Calculated properties

vdW-DF3-opt1 run on AgCd2GaSe4 in I-42m finished: formation energy from the elements = -0.5 eV per atom
hybrid DFT (HSE06) run on L12 FePt3 in Pm-3m, +1.6% equibiaxial strain in (001), other strain components zero (remark: not the ground state; without LO-TO splitting) finished: ω_max(Γ) = 176 1/cm
DFT (r2SCAN) run on ScCuCoGa in F-43m (remark: doubtful: a missing or small moment may come from starting with too little spin, or none) finished: formation energy from the elements = -0.3 eV per atom
PET-OMAD-S (machine-learned potential) run on In6PAs4Sb in Pmm2 finished: bulk elastic modulus = 53 GPa
DFT (LDA) run on InPS2Se2 in P1 (remark: doubtful: it includes the strain energy of another functional's geometry) finished: formation energy from the elements = -0.3 eV per atom
DFT (LDA) run on Hf2ZrRh in P4/mmm finished: formation energy from the elements = -0.5 eV per atom
DFT (PBEsol) run on Pd2PtAu in P4/mmm finished: mean atomic volume = 15 Å³ per atom
DFT (PBEsol) run on AuNi2Zn in I-4m2 finished: bulk elastic modulus = 186 GPa
r2SCAN+rVV10 run on CaCoRuGe2 in I-4m2 finished: DOS near EF (about ±0.2 eV) = 0.550 states/eV per atom
MS-PBEl run on YAgGe in P63mc finished: formation energy from the elements = -0.7 eV per atom
SevenNet-l3i5 (machine-learned potential) run on monoclinic NiWO4, (100) biaxial strain, ε = +1.5% (remark: not the ground state; without LO-TO splitting) finished: ω_max(Γ) = 843 1/cm; vs experimental value: unstrained NiWO4 (wolframite, monoclinic, P2/c): highest zone-centre phonon = 891 cm⁻¹ (powder, Raman)
hybrid DFT (HSE06) run on Au2MgZn in P4/mmm, cell parameters taken from Au2AgZn finished: lowest optical-branch frequency at the BZ center (negative for an imaginary mode) = 55.34 1/cm